Calculated properties

Crystal; Space group; System; Method; Remark; Result; observed
Mg3ZnSn2O8 (magnesium zinc tin oxide); No. 44; neutral zinc-on-tin antisite defect (Zn_{Sn}), 28-atom supercell; CAM-B3LYP; -; "computed largest energy gap near the Fermi level 2.302 eV; computed highest occupied to lowest unoccupied eigenvalue gap 0.000 eV; net spin magnetization integrated over the cell 2 Bohr magnetons; max. atomic spin moment ms 0.297 Bohr magnetons"; -
GaS; R-3m; Pd substituting for S, 1 in 14; GW (G₀W₀@r2SCAN); -; "computed largest energy gap near the Fermi level 2.384 eV; computed highest occupied to lowest unoccupied eigenvalue gap 2.384 eV"; GaS (3-layer polytype, R-3m): band gap = 2.55 eV (film, room-temperature photoluminescence)
Cu3V2O8 (copper vanadium oxide); No. 14; -; BEEF-vdW; not the ground state; "computed largest energy gap near the Fermi level 0.972 eV; computed highest occupied to lowest unoccupied eigenvalue gap 0.025 eV"; Cu3V2O8 (phase not stated): band gap = 2.0 eV (n-type, approximate)
Tl2SeI4; No. 139; neutral iodine vacancy defect (Vac_{I}), 28-atom supercell; hybrid DFT (HSE06); -; "computed largest energy gap near the Fermi level 1.579 eV; computed highest occupied to lowest unoccupied eigenvalue gap 1.579 eV; net spin magnetization integrated over the cell 1 Bohr magnetons; max. atomic spin moment ms 0.412 Bohr magnetons"; -